compound, space group, system, functional, remark, result, observed
rhombohedral Si₃Ge₃N₈, No. 146, -, PBE+D3(BJ), -, volume 10.6 Å³/atom, -
rhombohedral PbNi₃SnS₂, No. 166, -, SevenNet-l3i5 (machine-learned potential), without LO-TO splitting, highest zone-center phonon frequency 370 cm-1, -
cubic germanium(II) selenide, -, -, DFT (LDA), -, longitudinal speed of sound in a polycrystal 4.856 km/s; transverse speed of sound in a polycrystal 2.923 km/s; elastic Debye temperature 344.2 K, -
trigonal Pb₃Se₂Te, No. 164, (0001) plane strained biaxially by +1.5%, GFN1-xTB (tight binding), -, lowest optical phonon at the zone centre (negative if imaginary) -65.56 cm⁻¹, -
orthorhombic GeSi₂O₆, No. 21, uniaxial strain ∥ [001]: +1.6%, DFT-PBEsol, -, volume 14.9 Å³/atom, -
orthorhombic Cr₃Fe₉O₁₆, No. 25, -, DFT (r2SCAN), -, net magnetic moment 0.03 μB/atom, -
InGaSe2, P4/mmm, -, vdW-DF-cx, -, density of states within about 0.2 eV of the Fermi level 0.401 states/eV per atom, -
In4Ga2P3Sb3, Cm, -, DFT (LDA), -, volume 27.2 Å³/atom, -
In2GaAlO6, P-6m2, -1% biaxial strain in the (11-20) plane, DFT-PBEsol, -, computed band gap 1.85 eV, -
rhombohedral TaNbC₂, No. 166, -, DFT-PBEsol, -, density of states within about 0.4 eV of the Fermi level 0.325 states/eV per atom; energy relative to the P3m1 order -1.398 meV/atom, -
rhombohedral LiCrC₂O₆, No. 155, -, DFT-PBE, -, formation energy -1.61 eV/atom, -
tetragonal K₂AuInI₆, No. 123, -, DFT (LDA), doubtful, density of states within about 0.2 eV of the Fermi level 0.114 states/eV per atom, -
cubic WAg, No. 221, -, LAK, -, density of states within about 0.2 eV of the Fermi level 1.110 states/eV per atom; mean Fermi velocity 4.020 10⁵ m/s, -
orthorhombic plumbous chloride, -, -, DFT (r2SCAN), -, volume 26.7 Å³/atom, volume 25.91 Å³/atom (diffraction)
trigonal Rb₂PtC₂, No. 164, same cell size and shape as K₂PtC₂, DFT-PBEsol, -, computed band gap 1.17 eV, -
Al5B2P7, R3m, -, DFT-PBEsol, -, computed band gap 0.93 eV, -